{"formula": "AlNZr3", "sg": "Cmcm", "case": "Pb substitutional on Zr (Pb_Zr) (14-fold site), 5.56% Pb substitution", "xc": "DFT (r2SCAN)", "cell parameter a [angstrom]": 3.330, "unit-cell parameter b [angstrom]": 11.61, "lattice parameter c [angstrom]": 9.120, "average nearest-neighbor distance at the 2-coordinate dopant site [angstrom]": 2.529, "relative change in mean atomic volume [%]": 0.752}
{"formula": "AgCl6Cs2Pb", "sg": "I4/m", "xc": "DFT (r2SCAN)", "electronic density of states near the Fermi level (within about 0.4 eV) [states/eV per atom]": 0.148}
{"formula": "oP10-B4Fe(001) slab", "case": "9.0 Å thick", "xc": "DFT (r2SCAN)", "magnetic moment per atom [μB per atom]": 0.1}
{"formula": "MgTi2Sn", "sg": "P4/mmm", "case": "In substituting for Mg, 1 in 8", "xc": "r2SCAN+rVV10", "electronic density of states near the Fermi level (within about 0.4 eV) [states/eV per atom]": 0.882}
{"formula": "Br5MoORb2", "sg": "I4mm", "case": "Ta substitutional on Mo (Ta_Mo), 1/4 substitution", "xc": "r2SCAN+rVV10", "total spin moment per cell [Bohr magnetons]": 3, "largest single-site spin moment (m_max) [Bohr magnetons]": 0.476}
{"formula": "Cu3Au-type Cu3Pd", "xc": "DFT (r2SCAN)", "electronic density of states near the Fermi level (within about 0.4 eV) [states/eV per atom]": 0.359}
{"formula": "Mg2O6SnZr", "sg": "R3", "case": "neutral Mg vacancy (V_Mg) (site 1 of 2), 40-atom supercell", "xc": "EV93", "total spin moment per cell [Bohr magnetons]": 2, "largest single-site spin moment (m_max) [Bohr magnetons]": 0.241}
{"formula": "BaCdOSe", "sg": "P63mc", "case": "neutral O vacancy, 32-atom cell, from the pure elements", "xc": "DFT (PBEsol)", "ΔEf [eV]": 3.8}
{"formula": "CaCoH6Na(110) slab", "sg": "F-43m", "case": "7.3 Å thick", "xc": "hybrid DFT (HSE06)", "electron affinity (EA) [eV]": 2.1}
{"formula": "Tl3AsSe3", "sg": "R3m", "xc": "DFT (PBEsol)", "volume [A^3/atom]": 28, "expt.": "volume = 28.50 Å³/atom (diffraction)"}
{"formula": "Co4Nb5PtRu2", "sg": "Imm2", "xc": "DFT (r2SCAN)", "avg. distance from Co to its 13 NNs [angstrom]": 2.803}
{"formula": "CrO4Ru(010) slab", "sg": "Cmmm", "case": "9.6 Å thick", "xc": "optB86b-vdW", "remark": "doubtful: it includes the strain energy of another functional's geometry", "E_surf [J/m²]": 1.2}